Simulation summary

Crystal & Space group & System & Method & Remark & Result & experimental value \\
\hline
Ta$_{8}$Ru & R$\bar{3}$ & (10$\bar{1}$0)-oriented surface & r²SCAN+rVV10 & - & γ$_{surf}$ 2.97 J m⁻² & - \\
HfVO4 & Cmmm & - & DFT (r2SCAN) & - & shear modulus 117 GPa; Young's modulus E 303 GPa & - \\
Tb$_{2}$Cr$_{2}$C$_{3}$ & C2/m & - & DFT (r2SCAN) & - & shear modulus 75 GPa; Young's modulus E 193 GPa & - \\
AgMg$_{2}$InSe$_{4}$ & Cm & - & hybrid DFT (HSE06) & - & lattice contribution to the a-axis thermal conductivity at 300 K (HSE06 + BTE) 1.44 W m⁻¹ K⁻¹; κ$_{lat}$ along the b axis at 300 K from the phonon Boltzmann equation in HSE06 2.16 W m⁻¹ K⁻¹; lattice part of the thermal conductivity parallel to c at 300 K (Boltzmann transport theory, HSE06 hybrid DFT) 1.62 W m⁻¹ K⁻¹; Λ at κ$_{cum}$/κ$_{L}$ = 0.5 (HSE06 phonon BTE, 300 K) 15.7 nm; direction-averaged LTC in the isotopically pure limit at 300 K (phonon BTE at the HSE06 level) 1.76 W m⁻¹ K⁻¹; four-phonon scattering fraction for heat-carrying phonons at 300 K (BTE, HSE06) 26.0 % & - \\
Sc$_{2}$RuIr & Fm$\bar{3}$m & (311)-oriented surface & DFT (r2SCAN) & - & workfunction 3.51 eV & - \\
Bi$_{3}$InS$_{6}$ & P2$_{1}$/m & - & hybrid DFT (HSE06) & - & theoretical band gap E$_{g}$ 1.81 eV & - \\
α-GaTe & - & - & ensemble Monte Carlo (on r²SCAN's valleys corrected by HSE06) & with couplings borrowed from higher states & electron peak velocity v$_{peak}$ 0.56 10⁷ cm/s; electric field to reach 90% of the maximum electron drift velocity 25 kV/cm; Monte Carlo electron mobility along the field 330 cm2/V·s; average electron energy at 20 kV/cm 0.065 eV; transient electron drift velocity averaged over the initial 50 nm at 20 kV/cm 0.46 10⁷ cm/s; v$_{drift}$ (electrons, F = 20 kV/cm) 0.471 10⁷ cm/s & - \\
CaZn$_{2}$P$_{2}$ & P$\bar{3}$m1 & - & r²SCAN+rVV10 & - & highest AO figure of merit for longitudinal acoustic waves 8.68 10⁻¹⁵ s³/kg; maximum Brillouin figure of merit n⁷p²/(ρv) 608 10⁻⁹ m² s/kg; pressure coefficient of the mean refractive index 2.36 10⁻³ per GPa; stress-optical constant C$_{max}$ 19.95 per TPa & - \\
Pt$_{5}$Ag$_{7}$ & P$\bar{3}$m1 & - & vdW-DF3-opt2 & - & formation energy per atom -0.04 eV per atom & - \\
SrNiSn$_{2}$ & Cmcm & - & DFT (r2SCAN) & - & bulk modulus K 64 GPa & - \\
Sc$_{2}$SeS & R$\bar{3}$m & - & r²SCAN with the coupling to phonons & - & γ (r2SCAN, with SOC correction if any) 6.52 mJ/(mol K²) & - \\
SO2 & Aea2 & - & r²SCAN+rVV10 & - & bulk modulus K 12 GPa & - \\
Zr$_{2}$Be$_{2}$Tl & Cmmm & (010)-oriented surface & DFT (r2SCAN) & - & γ$_{surf}$ 1.58 J m⁻² & - \\
MnIrO4 & I41md & transition: Néel & HSE06 fit to orders, Monte Carlo & - & T_N from exchange constants fitted to HSE06 energies of spin configurations 175 K & - \\
MgAl$_{2}$GeN$_{4}$ & I$\bar{4}$2m & - & DFT (r2SCAN) & - & lattice thermal conductivity along the most conductive direction at 300 K (r2SCAN) 93.58 W m⁻¹ K⁻¹ & - \\
Sr$_{7}$Mo$_{4}$O$_{19}$ & C2/m & - & HSEsol & - & theoretical band gap E$_{g}$ 3.55 eV & - \\
InZr4N3 & P63/mmc & - & Meep, on r²SCAN & - & wire-grid polarizer extinction ratio at 365 nm 17.9 dB; wire grid polarizer transmission (365 nm) 62 % & - \\
spinel CuIn$_{5}$S$_{8}$ & - & - & an optimally tuned hybrid with spin-orbit coupling & - & theoretical band gap E$_{g}$ 1.32 eV & CuIn5S8 (alloy, Fd-3m): band gap 1.3 eV (optical absorption) \\
Ru & - & (10$\bar{1}$0)-oriented surface & DFT (r2SCAN) & - & workfunction 4.77 eV & work function 4.6 eV (single crystal, (10-10) face, recommended from several methods) \\
BaMgO2 & P3121 & - & G0W0@r²SCAN, with spin-orbit coupling where it matters, at 300 K & - & G0W0 hole density-of-states effective mass 11.34 m₀ & - \\
V$_{2}$AlB$_{6}$ & P6/mmm & - & DFT (r2SCAN) & - & principal plasma energy ratio ħω_p,mid/ħω_p,max 1; flat-surface solar absorptance 44 %; visible light transmission (VLT) at 10 nm film thickness 22 %; plasmonic FOM (−Re ε/Im ε) at 800 nm 0.00; R(800 nm) 56 %; ΔR between polarizations at 800 nm 5 points & - \\
AgIn3As2Te2 & P-4m2 & - & hybrid DFT (HSE06) & - & theoretical band gap E$_{g}$ 0.38 eV & - \\
Zn$_{2}$TaN$_{3}$ & Cmc2$_{1}$ & - & r²SCAN+rVV10 & - & net magnetization 0.00 μ_B/atom & - \\
Mn$_{2}$Fe$_{3}$Al$_{4}$ & P$\bar{3}$m1 & - & DFT (r2SCAN) & - & volumetric mass density 5.44 g/cm^3; decomposition energy (negative if stable) 50 meV atom⁻¹; cohesive energy 4.10 eV per atom; Fermi-level density of states 0.50 per eV per atom & - \\